Q: What does a second structure type give for ScZnIn (space group F-43m) (type: ZrBeSi)?
A: The volume change on transformation to the ZrBeSi-type structure is -6.9 % and the computed Kohn–Sham gap of the ZrBeSi-type polymorph relative to the original structure is 0.00 eV.

Q: What does r2SCAN give for YFeOs (space group Imma)?
A: The total magnetic moment per atom is 0.83 μB per atom.

Task: estimate the r2SCAN result for cementite-type Co3C.
Answer: K_0 250 GPa
When it is measured, the bulk modulus is 237 GPa (synchrotron XRD in a diamond anvil cell).

Q: What does r2SCAN give for CaCdSe2 (space group P63/mmc)?
A: The total magnetic moment per atom is 0.00 μB per atom.

Q: What does r2SCAN+U+rVV10 give for CsBiMnCl6 (space group P312)?
A: The modulus of rigidity (G) is 5 GPa and the modulus of elasticity in tension is 14 GPa.

Q: What does r2SCAN give for La3Y2Si5 (space group C2/m)?
A: The volume is 24.3 A^3/atom.

Q: What does r2SCAN give for Cu4Si3 (space group P-3m1)?
A: The E_f is 0.06 eV/atom.

Q: What does r2SCAN give for Ca2ZrO3 (space group Pm)?
A: The volume is 14.2 A^3/atom.